Task: estimate the SCAN result for pyrite-type PtAs2.
Answer: single-crystal elastic constant C33 350 GPa, single-crystal elastic constant C44 85.0 GPa and single-crystal elastic constant C66 85.0 GPa

Q: What does HSE06 give for Mn5Si3-type Y5Si3?
A: The unit-cell parameter a is 8.436 angstrom and the unit-cell parameter c is 6.375 angstrom.
Experimentally, it has a = 8.403, c = 6.303 Å.

Q: What does BLYP give for rhombohedral LaAlO3?
A: The orientation-averaged shear modulus G is 98.4 GPa, the effective isotropic Young modulus Y is 248 GPa, the Poisson's ratio of a randomly oriented polycrystal is 0.258, the single-crystal elastic constant C11 is 315 GPa, the single-crystal elastic constant C12 is 110 GPa and the single-crystal elastic constant C13 is 86.4 GPa.
In experiments on LaAlO3 (R-3c), the C11 is 337 GPa (Brillouin scattering and ultrasound), the C12 is 151 GPa (Brillouin scattering and ultrasound) and the C13 is 93 GPa (Brillouin scattering and ultrasound).

Q: What does r2SCAN give for CdI2-type MgI2?
A: The unit-cell parameter a is 4.181 angstrom and the unit-cell parameter c is 7.172 angstrom.
Experiment gives it a = 4.14, c = 6.9 Å (CdI2 type).

Q: What does r²SCAN+rVV10 give for half-Heusler LaPdBi?
A: The unit-cell parameter a is 6.888 angstrom.
When it is measured, a = 6.82 Å.

Task: estimate the PBE result for hcp Sc.
Answer: local spin moment on Sc 0.00 Bohr magnetons

Task: estimate the AM05 result for V2GeC (P63/mmc, No. 194).
Answer: mean atomic volume 11.5 Å3/atom

Q: What does PBE+D3 give for ZrIr (Pm-3m, No. 221)?
A: The net magnetic moment μ is 0.00 Bohr magnetons per atom.

Q: What does BLYP give for GdAgGe (P-62m, No. 189)?
A: The mean atomic volume is 22.9 Å3/atom.
Measurements on GdAgGe (P-62m) find a volume of 20.92 Å³/atom (diffraction).

Q: What does BEEF-vdW give for ZrAu2 (I4/mmm, No. 139)?
A: The formation enthalpy is -0.53 eV atom⁻¹.

Q: What does vdW-DF3-opt2 give for Tl4CdI6 (P4/mnc, No. 128)?
A: The mean atomic volume is 36.5 Å3/atom.
Experiment gives Tl4CdI6 (P4/mnc) a volume of 37.19 Å³/atom (293 K, diffraction).

Task: estimate the GLLB-SC result for CsB3O5 (P212121, No. 19) (geometry optimized with r2SCAN).
Answer: theoretical Eg (direct) 10.04 eV
As measured, CsB3O5 (P212121) has an optical gap of 7.42 eV (absorption edge).

Task: estimate the r²SCANh result for potassium red bronze (KMo3O9).
Answer: theoretical energy band gap 1.13 eV

Task: estimate the revPBE result for melilite-type Sr2CdGe2OS6.
Answer: mean atomic volume 25.8 Å3/atom

Task: estimate the vdW-DF-cx result for Al2SiO4(OH)2 (Pnma, No. 62).
Answer: formation enthalpy -2.50 eV atom⁻¹

Task: estimate the r²SCAN+D4 result for HgF2 (Fm-3m, No. 225).
Answer: mean atomic volume 14.1 Å3/atom
In the lab, it shows a volume of 14.17 Å³/atom (diffraction).